## Cr3Si in Pm-3n, No. 223, Nb(Cr) center, Nb doping level: 8.33%
PBE results
D(E) averaged from about 0.4 eV below to about 0.4 eV above EF: 0.658 states/eV per atom

## CoCuAl in P3m1
PBE results
mean atomic volume: 12.5 Å³ per atom

## Al6As4PSb in Cm, No. 8
PET-MAD-S 1.6 (machine-learned potential) results
mean atomic volume: 23.5 Å³ per atom

## HfSiTe4 in Cmc2_1, No. 36, (110) surface plane, slab thickness = 3.8 Å
HSE06 results
VBM depth below vacuum: 5.59 eV

## YSc5N6 in C2/m
PET-OMat-S (machine-learned potential) results
lowest optical-branch frequency at the BZ center (negative for an imaginary mode): 160.3 cm-1

## SnSiGe2O8 in P2
SevenNet-l3i5 (machine-learned potential) results
incompressibility: 211 GPa

## gamma-brass Au5Cd8, Au(i)[0] center, supercell of 26 atoms
PBE results
remark: doubtful
D(E) averaged from about 0.4 eV below to about 0.4 eV above EF: 0.234 states/eV per atom

## K in Im-3m, (111) surface, 7.5 Å film
PBEsol results
remark: doubtful
D(E) averaged from about 0.2 eV below to about 0.2 eV above EF: 0.754 states/eV per atom

## zinc-blende GaN, (110) surface plane, slab thickness = 4.8 Å
PBE0@PBE results
VBM depth below vacuum: 6.83 eV
experiment: GaN (P63mc): ionisation energy 7.5 eV (p-type; sum of electron affinity and band gap)

## Ni2B in I4/mcm, S substituting for B, 12.5% S
PBEsol results
cell parameter a: 4.962 Å
lattice parameter c: 4.289 Å
average of the 10 shortest interatomic distances from the doping site: 2.230 Å
relative change in mean atomic volume: 3.672 %

## Mo2S8TaTi in Pmm2, No. 25, As(S) center (next to 1 Mo and 2 Ti), 1 of 32 replaced
r2SCAN+D3(BJ) results
cell parameter a: 3.235 Å
unit-cell parameter b: 12.22 Å
lattice parameter c: 5.649 Å
average of the 3 shortest interatomic distances from the doping site: 2.676 Å
relative change in mean atomic volume: 0.237 %

## AgPS3 in C2/m, No. 12, (110) surface plane, slab thickness = 17.0 Å
PBE results
specific surface energy: 0.05 J m-2

## Cu in Fm-3m, (110) surface, 5.0 Å film
EAM (force field) results
specific surface energy: 1.39 J m-2
experiment: Cu (Fm-3m): mean surface energy 1.72 J/m² (solid at melting point)

## MoNiSi in F-43m, (110) surface, 9.9 Å film
PBE+rVV10L results
net magnetic moment μ: 0.31 μ_B/atom

## MgO in Fm-3m, No. 225, Li(i)[0] center, supercell of 54 atoms
PBE results
maximum host-atom displacement: 0.238 Å

## Ge2MoSi2W in Cmmm, No. 65
r²SCAN results
cell parameter a: 4.625 Å
unit-cell parameter b: 7.999 Å
lattice parameter c: 4.614 Å

## Ga2ScAs3 in Cm
PBE results
average distance from Sc to its 4 nearest neighbors: 2.623 Å

## KS2Y in R-3m, No. 166
PBE results
computed bandgap: 2.36 eV
experiment: KS2Y (R-3m): band gap 4.01 eV (doped, band edge in photoluminescence excitation)

## SSeV in P3m1, No. 156, nanosheet, 1-layer-thick film
PBE+D3(BJ) results
remark: doubtful
work function φ: 4.87 eV

## B1 BrNa
PBE results
cell parameter a: 6.036 Å
ρ_calc: 3.107 g/cm³
mean nearest-neighbor separation: 3.018 Å
shortest nearest-neighbor distance: 3.018 Å
experiment: a = 5.977 Å (NaCl structure, 299 K), density 3.2 g/cm³ (NaCl structure)

## F4IK in Fmmm, No. 69
r²SCAN results
cell parameter a: 8.920 Å
unit-cell parameter b: 8.921 Å

## MgO3Zn2 in P3m1, No. 156, V(Zn)[0] center (site 2 of 4), pure-element reservoirs, 36-atom supercell
PBEsol results
defect formation enthalpy ΔHf: 5.64 eV

## AlAs2GaIn2P2 in C2, No. 5
PBEsol results
ΔH_mix relative to InGaPAs (I212121) and InAlPAs (I212121): 1.071 meV per atom

## BiMn in P6_3/mmc, No. 194
CHGNet 0.3.0 (machine-learned potential) results
remark: doubtful: it relaxed to a cell whose proportions differ from the given one's by over 8%
mean atomic volume: 23.1 Å³ per atom

## ordered Ga0.5Al0.5P, (11-20)-cut slab, thickness ≈ 8 Å, indexed as {110} in the underlying cubic cell
HSE06@PBE results
electron affinity (EA): 4.02 eV

## ordered W0.75Mo0.25Si2 in Cmmm, No. 65
PBE results
cell parameter a: 4.563 Å
unit-cell parameter b: 7.869 Å
lattice parameter c: 9.124 Å

## Na3O4V in I-42m, No. 121, (100) surface plane, slab thickness = 5.0 Å
r²SCAN results
specific surface energy: 0.77 J m-2

## L12 TiCo3 in Pm-3m, (111) surface, 10.2 Å film
r²SCAN results
remark: doubtful
work function φ: 5.01 eV

## O6PbSc2Sn in R3, No. 146, Ti(Sc) center (site 1 of 2), 1 of 6 replaced
PBEsol results
cell parameter a: 5.562 Å
lattice parameter c: 14.42 Å
average of the 6 shortest interatomic distances from the doping site: 2.001 Å
relative change in mean atomic volume: -0.750 %

## Al3Ca4Li5 in P2/m, No. 10
PBEsol results
ΔHf: -0.14 eV atom⁻¹

## orthorhombic AsCr, (010) surface plane, slab thickness = 7.2 Å
PBEsol results
net magnetic moment μ: 1.36 μ_B/atom

## Ga6PN5 in Cm
MACE-MPA-0 (machine-learned potential) results
shear modulus (VRH average): 19.31 GPa
aggregate Young's modulus Y (VRH): 50.92 GPa
frequency of the highest optical mode at Γ in the computed cell: 351.3 cm-1
ΔH_mix relative to GaP (R-3m) and GaN (R-3m): 37.92 meV per atom